{"formula": "Ga7Fe8BTe8O48", "sg": "P3", "xc": "HSE06", "volume [Å3/atom]": 10.5}
{"formula": "SnCr2Mg28CaO32", "sg": "Fmm2", "xc": "HSE06", "volume [Å3/atom]": 9.8}
{"formula": "BaSr4O5", "sg": "C2/m", "xc": "r²SCAN", "volume [Å3/atom]": 18.0}
{"formula": "TaCu3TeSe3", "sg": "R3m", "xc": "HSE06+D3", "volume [Å3/atom]": 22.3}
{"formula": "La3VO6", "sg": "Cmc21", "xc": "r²SCAN", "volume [Å3/atom]": 16.0}
{"formula": "Al6Th5", "sg": "Cmmm", "xc": "r²SCAN", "volume [Å3/atom]": 26.1}
{"formula": "TiMgBi2O6", "sg": "R3", "xc": "r2SCAN+rVV10", "volume [Å3/atom]": 12.4}
{"formula": "Ba6In5N", "sg": "R-3c", "xc": "r2SCAN+rVV10", "volume [Å3/atom]": 35.7, "experimental value": "volume 35.98 Å³/atom (293 K, diffraction)"}
{"formula": "BiHgSb", "sg": "P3m1", "xc": "r2SCAN+rVV10", "volume [Å3/atom]": 30.3}
{"formula": "VCdCuO4", "sg": "Cmcm", "xc": "r²SCAN", "volume [Å3/atom]": 12.5, "experimental value": "volume 12.72 Å³/atom (diffraction)"}
{"formula": "AlMn8NbHf2", "sg": "P3m1", "xc": "r²SCAN", "volume [Å3/atom]": 15.2}
{"formula": "K5Br4Cl", "sg": "I4/m", "xc": "r2SCAN+rVV10", "volume [Å3/atom]": 34.0}
{"formula": "TaGdSr2O6", "sg": "P2_1/c", "xc": "r²SCAN", "volume [Å3/atom]": 14.3}
{"formula": "CuIn3P2S2", "sg": "P-4m2", "xc": "r2SCAN+rVV10", "volume [Å3/atom]": 23.2}
{"formula": "CdHgO2", "sg": "C2/m", "xc": "HSE06+D3", "volume [Å3/atom]": 15.1, "experimental value": "volume 15.04 Å³/atom (diffraction)"}
{"formula": "CdAuNa14", "sg": "P4/mmm", "xc": "r2SCAN+rVV10", "volume [Å3/atom]": 31.5}
{"formula": "Cd3As2", "sg": "Ia-3", "xc": "r2SCAN+rVV10", "volume [Å3/atom]": 25.5, "experimental value": "Cd3As2 (I41/acd): volume 25.36 Å³/atom (100 K, diffraction)"}
{"formula": "ZnCd7Mg8Te4Se12", "sg": "P1", "xc": "HSEsol", "volume [Å3/atom]": 28.0}
{"formula": "CoBaO2", "sg": "P3_121", "xc": "r2SCAN+rVV10", "volume [Å3/atom]": 16.3, "experimental value": "volume 16.62 Å³/atom (diffraction)"}
{"formula": "kesterite-type SnZnCu2Se4", "xc": "r2SCAN+rVV10", "volume [Å3/atom]": 22.8, "experimental value": "SnZnCu2Se4 (I-42m): volume 22.93 Å³/atom (diffraction)"}
{"formula": "hexagonal Li2O2", "sg": "P63/mmc", "xc": "r²SCAN", "volume [Å3/atom]": 8.0, "experimental value": "volume 8.37 Å³/atom (diffraction)"}
{"formula": "Sr8Cr7WO32", "sg": "P1", "xc": "r²SCAN", "volume [Å3/atom]": 14.5}
{"formula": "Ba2Zn5Ge3", "sg": "P4mm", "xc": "r2SCAN+rVV10", "volume [Å3/atom]": 21.2}
{"formula": "HgLi2SiSe4", "sg": "I-42m", "xc": "r²SCAN", "volume [Å3/atom]": 24.0}
{"formula": "MnNiNd2Ca2O8", "sg": "Cmme", "xc": "r²SCAN", "volume [Å3/atom]": 12.3}
{"formula": "InPdGd", "sg": "P-62m", "xc": "r²SCAN", "volume [Å3/atom]": 22.2}
{"formula": "WIn2O6", "sg": "P2_12_12_1", "xc": "HSE06", "volume [Å3/atom]": 12.3}
{"formula": "BaCd3Zn8Te12", "sg": "P1", "xc": "HSEsol", "volume [Å3/atom]": 30.6}
{"formula": "K3NO4", "sg": "Pnma", "xc": "HSE06", "volume [Å3/atom]": 15.6, "experimental value": "volume 15.38 Å³/atom (diffraction)"}
{"formula": "β-MoMgO4", "xc": "r2SCAN0", "volume [Å3/atom]": 13.1, "experimental value": "volume 13.23 Å³/atom (293 K, diffraction)"}
{"formula": "Be16SnSi15As32", "sg": "I-4", "xc": "r2SCANh", "volume [Å3/atom]": 19.0}
{"formula": "K3SiTe3", "sg": "C2/m", "xc": "r²SCAN", "volume [Å3/atom]": 37.7, "experimental value": "volume 37.13 Å³/atom (diffraction)"}